DFT results

[r2SCAN+SOC] tetragonal MgAuZn2(100) (I-4m2), 8.1 Å film (remark: doubtful: it includes the strain energy of another functional's geometry): surface energy σ = 1.0 J m-2
[HSE06] tetragonal MoGa3 (P42/mnm), Zn_Ga center (3-fold site), 1 in 24: computed max. energy gap near E_F = 0.296 eV, computed ε(lowest unoccupied) − ε(highest occupied) = 0.000 eV
[PBEsol] TiV2Co9 (P4/mmm): lattice constant a = 3.485 Å, c = 10.46 Å
[TASK] orthorhombic YAlC (Cmcm), Ge_Al center, 1 in 12: DOS within ~0.4 eV of E_F = 0.158 states/eV per atom
[r2SCAN] tetragonal IrIn5 (I4/mcm), neutral Va_Ir center, 24-atom cell, Ir-rich (remark: doubtful): formation energy = 1.5 eV
[r2SCAN] hexagonal DyAgSn(10-10) (P63mc), 4.1 Å film: work function Φ = 4.0 eV
[HSE06] monoclinic IrPt5Pd4Si5 (C2), far pair: DOS within ~0.4 eV of E_F = 0.250 states/eV per atom
[LDA] triclinic HgZn3SSe3 (P1), neutral Se_i center, 32-atom cell, from the pure elements (remark: doubtful: it includes the strain energy of another functional's geometry): formation energy = 1.4 eV
[r2SCAN] Li3PSe4 (Pmn21): E_form = -0.9 eV/atom
[PBEsol] orthorhombic Nb2Pt3 (Fmmm): cell volume per atom = 16 Å³/atom
[SOGGA] rhombohedral KTe₃O₆F (R3̄, No. 148), rubidium substitutional on potassium, 1/4 substitution: substitution energy E_sub = 0.0 eV
[OFR2] monoclinic Ag4CuIn (Cm): DOS within ~0.4 eV of E_F = 0.286 states/eV per atom
[PBEsol] monoclinic CoCu2 (P2/m): aggregate compressional wave velocity V_P = 5.458 km/s, polycrystalline transverse sound velocity = 2.722 km/s, Debye temperature from elastic constants = 408.3 K
[r2SCAN] Nb7Mn6 (R-3m), (10-11) surface, 12.6 Å film: DOS within ~0.2 eV of E_F = 0.865 states/eV per atom, near-E_F spin polarization = 2.14 %, largest on-site spin moment = 4.011 Bohr magnetons
[SevenNet-0 (machine-learned potential)] triclinic PbSnS2 (P-1), neutral S_Sn center, 32-atom cell, from the pure elements: formation energy = 1.0 eV
[vdW-DF2] 2H delafossite YCuO2, As_O center, 1 in 16 (remark: doubtful: it includes the strain energy of another functional's geometry): substitution energy E_sub = 6.5 eV
[PBEsol+DMFT] tetragonal LaCrFeP2 (I-4m2): largest screened d-shell local moment in the paramagnetic phase = 1.570 Bohr magnetons, largest instantaneous d-shell magnetic moment = 2.463 Bohr magnetons
[HSE06] tetragonal Ga2Te5 (digallium pentatelluride) (I4/m), In_Ga center, 1 in 8: computed max. energy gap near E_F = 1.625 eV, computed ε(lowest unoccupied) − ε(highest occupied) = 1.625 eV [experiment: Ga2Te5 (I4/m): smallest direct gap 1.36 eV (film, optical absorption corrected for scattering)]
[LDA+U] MgSn4ZnO6, neutral Mg_Sn center (site 3 of 4) in a sheet, 36-atom cell (remark: doubtful): E_vac − E_CBM = 3.0 eV
[HSE03] tetragonal Mg4La5Ag (P4/mmm), In_Ag center, 1 in 4: DOS within ~0.4 eV of E_F = 0.930 states/eV per atom
[r2SCAN] rhombohedral Sc6ReO12(11-20) (R-3), 9.2 Å film: magnetization M = 0.1 μB/atom
[r2SCAN] Sc4CuC2Sb (P-6m2), As substituting for Sb, 1 in 4: substitution energy E_sub = -0.3 eV
[BEEF-vdW] C15 TaV2 (Fd-3m), Sc_V center, 1 in 16: DOS within ~0.4 eV of E_F = 1.349 states/eV per atom
[rVV10] orthorhombic AgHS (Aem2), freestanding sheet, 1 layer: energy of cleavage = 0.4 J m-2